[GGA-PBEsol] LaPtAlO (P4/nmm): shear modulus = 40 GPa, Young's modulus = 103 GPa
[r²SCAN] tetragonal Re4Ta3Zr (P4/mmm, tetragonal): shear modulus = 131 GPa, Young's modulus = 340 GPa
[r²SCAN] tetragonal HfInTe (P4/nmm, tetragonal): shear modulus = 50 GPa, Young's modulus = 126 GPa
[r²SCAN] Co2ZrAl (Fm-3m): shear modulus = 99 GPa, Young's modulus = 244 GPa
[r²SCAN] tetragonal SnNiHf10Sb4 (I422, tetragonal): shear modulus = 61 GPa, Young's modulus = 159 GPa
[r²SCAN] tetragonal Be3Ni2Co (P4/mmm, tetragonal): shear modulus = 136 GPa, Young's modulus = 334 GPa
[GGA-PBEsol] tetragonal Al6MoZr (P4/mmm, tetragonal): shear modulus = 86 GPa, Young's modulus = 211 GPa
[GGA-PBEsol] LiTa6C6F2 (P-4m2): shear modulus = 122 GPa, Young's modulus = 308 GPa
[r²SCAN] rhombohedral V3MgSi2O8 (R-3m, rhombohedral): shear modulus = 112 GPa, Young's modulus = 283 GPa
[r²SCAN] tetragonal VAl2O4 (P4122, tetragonal): shear modulus = 109 GPa, Young's modulus = 280 GPa
[r²SCAN] orthorhombic MoLa2N3 (Immm, orthorhombic): shear modulus = 80 GPa, Young's modulus = 205 GPa
[r²SCAN] Cr3Si (Pm-3n), no spin: shear modulus = 170 GPa, Young's modulus = 422 GPa; vs lab value: Cr3Si (Pm-3n): shear modulus = 137 GPa, Young's modulus = 351 GPa
[r²SCAN] triclinic Ti3PbCa4O12 (P-1, triclinic): shear modulus = 94 GPa, Young's modulus = 238 GPa
[r²SCAN] tetragonal HfSrLi2O4 (I-42m, tetragonal): shear modulus = 35 GPa, Young's modulus = 91 GPa
[r²SCAN] tetragonal BePt2Ta (P4/mmm, tetragonal): shear modulus = 121 GPa, Young's modulus = 312 GPa
[r²SCAN] tetragonal Ru2YSi2 (I4/mmm, tetragonal): shear modulus = 88 GPa, Young's modulus = 223 GPa